With Boltzmann equation in the hybrid HSE06, we obtain for CaCuPt2O6 (calcium copper platinum oxide) in Cmmm, #65 (temperature: 300) (remark: without scattering by spins) an average lattice thermal conductivity at room temperature (HSE06) of 45.6 W m⁻¹ K⁻¹, a lowest directional lattice thermal conductivity at room temperature from the Boltzmann transport equation with HSE06 of 28.94 W m⁻¹ K⁻¹ and a κph anisotropy ratio (max/min, 300 K, HSE06-BTE) of 2.42. With MPB, on r2SCAN with the gap of HSE06, we obtain for Ca1 Mg1 O18 Sn5 Sr3 Y2 in P21/m, #11 a shortest anomalous-dispersion wavelength λ_min of a waveguide of 589 nm. With r2SCAN+rVV10, we obtain for Ag2 Cs1 Ga1 Rb2 S4 in P21/c, #14 a bulk modulus B0 of 21 GPa. With r2SCAN, harmonic, we obtain for FeIr intermetallic in Pm-3m, #221 a lowest optical phonon frequency ω_opt(Γ) in r2SCAN (< 0 if imaginary) of 239 1/cm, a max. phonon frequency at q = 0 (r2SCAN, without NAC) of 239 1/cm, a lowest r2SCAN vibrational frequency among modes that double the unit cell (negative for an imaginary mode) of 45 1/cm, a max. imag. phonon freq. (r2SCAN, listed as negative, 0 if none) of 0 1/cm, an upper limit of the r2SCAN phonon spectrum of 286 1/cm and an avg. phonon freq. (DFT, r2SCAN) of 179 1/cm. With r2SCAN+rVV10, we obtain for ZrTa2S6 (zirconium tantalum sulfide) in P-31m, #162 an average volume per atom of 20.4 Å3/atom. Calculations on Sr6PbFe4O10Br4Cl2 in Pmm2 with r2SCAN+U yield a maximum on-site magnetic moment of 3.77 μ_B, a saturation magnetic polarisation Js of 0.00 T and an energy gain of the FM state over the most stable alternative spin configuration of -292 meV per magnetic atom. Calculations on PbSnS2 in R3m with DFT-r2SCAN yield a formation energy per atom of -0.52 eV atom⁻¹. With DFT-r2SCAN, we obtain for BaPb intermetallic in Cmcm, #63 a computed energy gap of 0.00 eV. Calculations on Ca1 Nb1 O28 Si8 Sr1 Ta3 in P1, #1 with DFT-HSE06 yield a computed energy gap of 5.23 eV. With ensemble Monte Carlo (on r2SCAN's valleys corrected by HSE06, with an input set by hand), we obtain for β-Si3N4 in P63/m (bands: hse06, direction: fastest, kelvin: 600, field: 100, length: 50, height: 1.4) (remark: with an input chosen by hand) an electron vd,max (600 K) of 2.56 10⁷ cm/s, a field required for 90% of maximum electron velocity at 600 K of 560 kV/cm, a field of maximum electron drift velocity E_peak (T = 600 K) of 780 kV/cm, a percentage fall in electron velocity from its maximum on doubling the field at 600 K of 26 %, a v_drift (electrons, F = 100 kV/cm, T = 600 K) of 0.77 10⁷ cm/s and an average electron energy at 100 kV/cm and 600 K of 0.086 eV. Calculations on a (210) slab of Cs3BiTe3 (cesium bismuth telluride) in P213, #198 with r2SCAN+rVV10 (remark: perhaps lowered by a distortion) yield a γ_surf of 0.25 J/m^2. With DFT-r2SCAN, we obtain for Ti3Nb4WC8 in I4/mmm a ρ_calc of 7.69 g/cm³, a cohesive energy of 7.49 eV atom⁻¹ and a DOS(EF) of 0.323 per eV per atom. Calculations on PbHfO3 in R-3 with DFT-HSE06 yield a computed energy gap of 4.09 eV. When PbHfO3 (perovskite, Pbam) is measured, the band gap is 3.4 eV (optical measurement). Calculations on BiTaO4 in Pnna with DD-r2SCANH with spin-orbit coupling yield a DD-r2SCANH minimum direct gap minus fundamental gap of 0.00 eV. With DFT-r2SCAN, we obtain for a (102) slab of ErPtGa5 intermetallic in P4/mmm, #123 a γ_surf of 0.96 J/m^2. Calculations on Al1 Ge1 H4 N1 O4 in Cc, #9 with DFT-r2SCAN yield an energy separation to the next conduction band at the CBM of 2.04 eV, a minimum VB1–VB2 splitting over states near the VBM of 0.13 eV, a mh* along the lightest direction of 1.87 m0, a hole effective mass in the heaviest direction of 13.84 m0, an energy separation between the VBM and the opposite-spin valence band edge of 0.00 eV and an energy separation to the next band at the valence band maximum of 0.22 eV. Calculations on LiTiO2 (lithium titanium oxide) in Fd-3m, #227 with DFT-r2SCAN yield a maximum on-site magnetic moment of 0.58 μ_B, a saturation magnetic polarisation Js of 0.04 T, a magnitude of the spin polarization at the Fermi level of 12 % and an energy gain of the FM state over the most stable alternative spin configuration of -10 meV per magnetic atom. Calculations on Ba2CuWO6 (barium copper tungsten oxide) in Cmc21, #36 with r2SCAN+U yield a formation energy per atom of -2.48 eV atom⁻¹. Calculations on Ca2Sc2N3 in R-3m with DFT-r2SCAN yield a formation energy per atom of -1.55 eV atom⁻¹. Calculations on a (100) slab of Pb2AlTaO6 (lead aluminum tantalum oxide) in Fm-3m, #225 with DFT-r2SCAN yield a γ_surf of 0.92 J/m^2. Calculations on silicon carbide in P42/mnm, #136 with DFT-HSE06 yield a computed energy gap of 2.95 eV. When SiC (4H, P63mc) is measured, the band gap is 3.2 eV (298 K). With DFT-r2SCAN, we obtain for ZrAuTl intermetallic in F-43m, #216 a bulk modulus B0 of 114 GPa. With DFT-r2SCAN, we obtain for a (11-21) slab of AlB2-type lutetium diboride in P6/mmm, #191 a work function of 3.07 eV. With DFT-PBEsol, we obtain for H2 Hf2 N1 in P-3m1, #164 a magnetic moment per atom of 0.00 μB/atom. Calculations on Mg4Al2Te7 (magnesium aluminum telluride) in C2, #5 with DFT-HSE06 yield a computed energy gap of 2.93 eV. Calculations on olivine-type Mg2GeS4 with DFT-r2SCAN yield a formation energy per atom of -1.17 eV atom⁻¹. Calculations on a (211) slab of Sc2Zr2O (scandium zirconium oxide) in Fd-3m, #227 with r2SCAN+rVV10 yield a γ_surf of 1.19 J/m^2. Calculations on Tl2NiMnO6 (thallium nickel manganese oxide) in Ibca, #73 with r2SCAN+U yield a magnetic moment per atom of 0.00 μB/atom. Calculations on orthorhombic La-123 with DFT-r2SCAN yield a ratio of the two largest principal plasma energies (smaller/larger) of 0.52, a planar-surface αs of 72 %, a visible light transmittance of a film 10 nm thick of 68 %, a plasmonic FOM (−Re ε/Im ε) at 633 nm of 0.00, a reflectance at 633 nm of 21 % and a reflectivity difference ΔR between polarisations at λ = 633 nm of 12 points. With r2SCAN, of the electrons alone, at long wavelengths, we obtain for calcium metatantalate in P-31m, #162 a birefringence Δn of 0.332 and an index of refraction of 1.993. Calculations on Al2 As3 Ga1 Si2 in R3m, #160 with r2SCAN+rVV10 yield a magnetic moment per atom of 0.00 μB/atom. Calculations on NiPb2 intermetallic in P42/mnm, #136 with DFT-PBEsol yield a magnetic moment per atom of 0.00 μB/atom.